{"compound": "Ga3AlSb4", "space_group": "I-42m", "method": "r²SCAN+rVV10", "ρ [g/cm3]": 5.24, "energy relative to competing phases [meV/atom]": 2, "atomization energy per atom [eV atom⁻¹]": 3.21}
{"compound": "Y8Ru4N3", "space_group": "P4mm", "method": "r²SCAN+rVV10", "remark": "the magnetic order is undecided", "magnetic moment per atom [μ_B/atom]": 0.10}
{"compound": "delafossite LuAgO2", "method": "hybrid DFT (HSE06)", "remark": "without LO-TO splitting", "ω_max(Γ) [cm^-1]": 620}
{"compound": "ZrTaC2", "space_group": "R-3m", "method": "r²SCAN with the coupling to phonons", "linear specific heat coefficient at the r2SCAN level [mJ/(mol K²)]": 4.05}
{"compound": "KNaAl2Se4", "space_group": "P4/mcc", "method": "r²SCAN+rVV10", "formation energy from the elements [eV atom⁻¹]": -1.26}
{"compound": "SnSe", "space_group": "Cmc21", "method": "r²SCAN+rVV10", "volume [A^3/atom]": 27.2, "experiment": "SnSe (Fm-3m): volume = 27.27 Å³/atom (diffraction)"}
{"compound": "kieserite-type MgSeO4·H2O", "space_group": "C2/c", "method": "DFT (r2SCAN)", "ρ [g/cm3]": 3.18, "energy relative to competing phases [meV/atom]": -22, "atomization energy per atom [eV atom⁻¹]": 3.99}
{"compound": "Zr5CuSb3", "space_group": "P63/mcm", "method": "DFT (r2SCAN)", "ρ [g/cm3]": 7.86, "atomization energy per atom [eV atom⁻¹]": 5.22, "DOS at E_F [per eV per atom]": 0.477}
{"compound": "CdZrO3", "space_group": "R-3", "method": "r²SCAN+rVV10", "effective hole mass m_h* along the direction of largest mass [m0]": 2.45, "energy separation between the highest and second-highest valence bands at the VBM k-point [eV]": 0.38, "smallest splitting between the lowest and next conduction bands near the conduction band minimum [eV]": 1.64, "smallest energy separation to the next band among states near the valence band maximum [eV]": 0.00}
{"compound": "Cs4Na3Ac7O14", "space_group": "R3m", "method": "DFT (r2SCAN)", "optical permittivity ε_opt": 3.63, "lowest optical phonon frequency at Γ [cm^-1]": 11, "maximum phonon frequency ω_max at Γ (with NAC) [cm^-1]": 448, "mean polar phonon frequency [cm^-1]": 132, "ε_ionic": 16.5}
{"compound": "LiCd2BrCl4", "space_group": "P3m1", "method": "r²SCAN+D4", "remark": "without LO-TO splitting", "ω_max(Γ) [cm^-1]": 439}
{"compound": "CaLa2O2Se2", "space_group": "R-3m", "system": "temperature: 300", "method": "Boltzmann equation in PET-MAD (on a structure that the potential relaxed and DFT didn't)", "average lattice thermal conductivity at 300 K from the Boltzmann transport equation with a machine-learned potential [W/mK]": 6.30, "lattice contribution to the thermal conductivity at 300 K, maximum over all directions (Boltzmann transport, machine-learnt potential) [W/mK]": 6.80, "lattice contribution to the thermal conductivity at 300 K, minimized over direction (Boltzmann equation, ML interatomic potential) [W/mK]": 5.30, "κ_L,max/κ_L,min at 300 K (MLIP, BTE)": 1.29, "mean lattice contribution to the thermal conductivity at 300 K with all elements monoisotopic (Boltzmann equation, machine-learnt potential) [W/mK]": 6.50, "mean ratio of phonon linewidth to phonon frequency at 300 K from the Boltzmann equation with MLIP force constants [%]": 1.7}